Compound  Symmetry  Case  observed  Theory  Remark  Volume [Å³ per atom]
Be2Hf  No. 191  +1.5% uniaxial strain parallel to [11-20]  -  r²SCAN  -  13.2
epsilon-bismuth sesquioxide  -  -  volume = 17.62 Å³/atom (293 K, diffraction)  SevenNet-0 (machine-learned potential)  doubtful: it relaxed to a cell whose proportions differ from the given one's by over 8%  20.7
ScTiPt  No. 189  -  -  r²SCAN  -  18.5
La2FeRhGe4  No. 38  -  -  r²SCAN  -  19.9
Ca10N4SeS3  No. 1  -  -  HSE  -  21.0
Ag4Si3  No. 107  -  -  BEEF-vdW  -  17.2
TaTiW2Co8  No. 156  -  -  BEEF-vdW  -  12.3
S (elemental sulfur)  No. 14  biaxial ε∥ = +1%, (010) plane  unstrained S (P21/c): volume = 26.50 Å³/atom (diffraction)  r²SCAN+D3(BJ)  -  24.5
C6H16O14  No. 2  at 2 GPa  C6H16O14 (P-1) at ambient pressure: volume = 7.50 Å³/atom (295 K, diffraction)  r²SCAN+D3(BJ)  -  6.8
Ba3V2O7  No. 139  magnetic moments reversed on every other (110) plane  -  r²SCAN  -  13.7
Ca2PtNi3  No. 166  -  -  HSE  -  16.1
Zr6In2N  No. 123  -0.5% uniaxial strain parallel to [110]  -  GGA-PBEsol  -  19.5
AgCoRhF6  No. 149  -  -  r²SCAN  -  14.0
SmAuGe  Cmc21  -1% biaxial strain in the (0001) plane  -  SevenNet-0 (machine-learned potential)  -  22.3
AuZnAs  No. 111  -  -  MACE-MPA-0 (machine-learned potential)  -  20.1
Pb5CdSe3Te3  No. 156  -  -  GGA-PBEsol  -  29.7